DFT (r2SCAN) predicts that Zn2AgInTe4 (I-42m) has a density of 5.742 g/cm³, a mean distance to the nearest neighbour of 2.698 Å, a lattice constant a of 6.294 Å, a lattice constant c of 12.61 Å and a mean distance from the Zn site to its 4 nearest neighbours of 2.668 Å. RS-DDH gives AlP (P4₂/mnm, tetragonal) (biaxially strained by +3% in the (100) plane, cell otherwise fixed) a theoretical band gap of 2.46 eV. Experimentally, unstrained AlP (F-43m) has a band gap of 2.45 eV (300 K, indirect). hybrid DFT (HSE06) gives HfTiGe₂ (R3̄m, rhombohedral) a volume of 18.5 Å³/atom. PET-OMAD-S (machine-learned potential) predicts that MgBePb2As4 (I-4) has an elastic constant C44 of 27.27 GPa, a Poisson's ratio (Hill average) of 0.322, a longitudinal speed of sound in a polycrystal of 3.541 km/s, a transverse speed of sound in a polycrystal of 1.813 km/s and an elastic Debye temperature of 204.8 K. r2SCAN+rVV10 predicts that FeTaO4 (F222) has a largest spin moment on one atom of 3.946 μB. Measurements on FeTaO4 (P42/mnm) find an ordered moment of 2.96 μB (for Fe, 77 K). DFT-PBEsol gives Ti₂PdSi₂ (Immm, orthorhombic) a bulk modulus of 167 GPa. DD-RSH-CAM predicts that palmierite-type Sr₃V₂O₈ has a theoretical band gap of 7.23 eV. In the lab, it shows a band gap of 3.45 eV (powder, 295 K, UV-visible diffuse reflectance). DFT (r2SCAN) predicts that In₂BP₃ (Imm2, orthorhombic) has a mean electron effective mass of 0.34 m_e. DFT (r2SCAN) gives PoGa2S4 (I4/m) (+3.6% biaxial strain in the (001) plane) a volume of 26.5 Å³/atom. PET-OMat-S (machine-learned potential) predicts that Cs₄TlCl₅ (I4, tetragonal) has a volume of 42.6 Å³/atom. hybrid DFT (HSE06) predicts that MgHg₂Te₃ (Cmc2₁, orthorhombic) has a lattice constant a of 13.82 Å, a lattice constant b of 7.983 Å, a lattice constant c of 7.573 Å, a density of 6.424 g/cm³ and a mean distance to the nearest neighbour of 2.812 Å. r2SCAN+SOC gives K₂Al₂Po₃Te (Fmm2, orthorhombic) a mean electron effective mass of 0.35 m_e. DFT (r2SCAN) predicts that Sc₂In₂AlN₅ (R3m, rhombohedral) (at 2 GPa) has a volume of 11.2 Å³/atom. DFT (LDA) gives Mg₄AlNbO₈ (F4̄3m, cubic) a theoretical band gap of 3.64 eV. mBEEF predicts that SrMgZnGa₂ (I4̄m2, tetragonal) has a density of states within about 0.2 eV of the Fermi level of 0.407 states/eV per atom. DFT-PBEsol predicts that Ba₄CuZn (P4/mmm, tetragonal) (remark: without LO-TO splitting) has a highest zone-center phonon frequency of 113 cm-1.